First-principles data

hybrid DFT (HSE06) run on NiCu, slab cut parallel to the (001) plane, about 12 Å thick (remark: doubtful) finished: work function φ = 4.12 eV
DFT (r2SCAN) run on orthorhombic Na₅InO₄ (Pmmn, #59), (010) slab, 3.8 Å film finished: ionisation energy = 3.61 eV
hybrid DFT (HSE06) run on NiAs-type niobium monosulfide, (11-20) slab, 6.5 Å film finished: DOS near EF (about ±0.2 eV) = 0.379 states/eV per atom
DFT (PBEsol) run on monoclinic La₅Ga₂ (C2/c, #15), (001) slab, 8.7 Å film (remark: doubtful: the cells may differ in a second way, such as a distortion that only some of them made, so their differences needn't come from the stated change) finished: work function φ = 2.81 eV
HLE17 run on TaV2N (C2/m), (001) surface, 8.4 Å film (remark: doubtful) finished: work function φ = 3.70 eV
hybrid DFT (HSE06) run on YbPb (P4/mmm), (101) surface, 5.5 Å film finished: calculated band gap Eg = 0.00 eV
SCAN0 run on orthorhombic BaSr₂TaN₃ (Amm2, #38) finished: calculated band gap Eg = 2.43 eV
DFT (LDA) run on PbTiO3 (P21/m), neutral O vacancy (2-fold site), 30-atom cell, from the pure elements (remark: doubtful: it includes the strain energy of another functional's geometry) finished: formation energy = 4.85 eV
DFT (r2SCAN) run on Zr5TiN6 (P-3m1), Sn substituting for Ti, 1 in 4 finished: a = 3.224 Å, c = 15.71 Å, mean dopant–neighbour distance over the 6 closest atoms = 2.218 Å, relative change in mean atomic volume = 1.256 %
DFT (r2SCAN) run on rhombohedral Ti₂GaC (R-3m, #166), neutral antisite Ga on the C sublattice, 28-atom cell finished: DOS near EF (about ±0.4 eV) = 0.415 states/eV per atom
DFT (LDA) run on rhombohedral chromium aluminum carbide (Cr₂AlC) (R-3m, #166) finished: DOS near EF (about ±0.2 eV) = 0.861 states/eV per atom, Fermi-surface average of vF = 2.214 10⁵ m/s, spin polarization around the Fermi energy = -30.83 %, largest single-site spin moment (m_max) = 0.622 μ_B
BEEF-vdW run on tetragonal V₅Se₄ (I4/m, #87), Sb on the vanadium site (12-fold site), 1 in 15 finished: DOS near EF (about ±0.4 eV) = 0.795 states/eV per atom
HISS run on Hg3Zn2Te5 (C2), (100) surface, 15.0 Å film finished: conduction band minimum below the vacuum level = 4.12 eV
MACE-MPA-0 (machine-learned potential) run on Pt3Au2 (P-3m1), Cd substituting for Au, 1 in 14 finished: energy of substitution = -0.96 eV
DFT (r2SCAN) run on rhombohedral Sr₂PdZn (R3m, #160), (11-20) slab, 6.6 Å film finished: work function φ = 2.92 eV
hybrid DFT (HSE06) run on TiCoNi₂Al₂, slab cut parallel to the (010) plane, about 12 Å thick (on the ordered crystal's own axes), with Ge for the outermost Al finished: work function φ = 4.84 eV
PET-OMat-S (machine-learned potential) run on tetragonal Sr₂Rh₄CuSb₃ (P-4m2, #115), neutral interstitial Kr atom, 30-atom cell, from the pure elements finished: formation energy = 4.51 eV
hybrid DFT (HSE06) run on monoclinic NiSb₁₅Te₁₂ (Cm, #8) (remark: doubtful) finished: largest single-site spin moment (m_max) = 0.000 μ_B
WC run on LaCo2Zn5, (010) film, about 7 Å thick (on the ordered crystal's own axes) (remark: doubtful) finished: DOS near EF (about ±0.2 eV) = 0.605 states/eV per atom
DFT (r2SCAN) run on Zr2TiAl (Fm-3m) finished: a = 6.857 Å [measured: a = 6.842 Å]
vdW-DF-cx run on tetragonal Ti₄Mo₃Al₉ (P4/mmm, #123), neutral Ti vacancy (site 2 of 3), 32-atom cell, from the pure elements (remark: doubtful: it includes the strain energy of another functional's geometry) finished: formation energy = 1.97 eV
DFT (PBEsol) run on orthorhombic LaO₂ (Amm2, #38), (010) slab, 5.6 Å film finished: ionisation energy = 4.75 eV
DFT (r2SCAN) run on MgCd2ZnSe4 (Pm), neutral Zn-on-Mg antisite, 32-atom cell, from the pure elements finished: formation energy = 1.35 eV
DFT (PBEsol) run on tetragonal Fe₅Pt₄Pd (P4/mmm, #123) finished: average volume per atom = 13.4 Å^3/atom